Calculated properties

compound  space group  system  theory  remark  result  lab value
manganese thiochromite (MnCr₂S₄)  P1̄  -  HSE06 hybrid DFT  -  maximum atom-resolved spin moment 4.299 μB  MnCr2S4 (Fd-3m): ordered moment = 4.7 μB (powder, for Mn, 4.2 K, neutron diffraction)
GdScO₂  R3̄m  -  MS-B86bl  -  maximum atom-resolved spin moment 6.811 μB  -
Rb₃Cr₃Se₂S₄  P1  -  revTPSS  -  maximum atom-resolved spin moment 3.028 μB  -
Sr2MnTeO6  Fm-3m  -  HSE12s  not the ground state  maximum atom-resolved spin moment 4.424 μB; Poisson's ratio from the Hill-averaged bulk and shear moduli 0.269; longitudinal acoustic velocity (polycrystalline average) 6.457 km/s; S-wave velocity of the polycrystalline material 3.628 km/s; elastic-constant Debye temperature TD 513.2 K  -
Ba₂V₃O₉  P2₁  uniaxially strained by +0.75% along [001]  HSE06 hybrid DFT  -  maximum atom-resolved spin moment 0.781 μB; E_strain 0.263 meV/atom; σ (uniaxial, tension positive) 0.803 GPa  -
MgMn₃STe₃  C2  -  DFT-LDA  -  maximum atom-resolved spin moment 3.713 μB  -
Eu₂CdBi₂  Cmc2₁  -  HSE06 hybrid DFT  doubtful: it relaxed to a cell whose proportions differ from the given one's by over 8%  maximum atom-resolved spin moment 7.002 μB  -
TiV₂O₄  Imma  -  r2SCAN meta-GGA  -  maximum atom-resolved spin moment 2.182 μB  -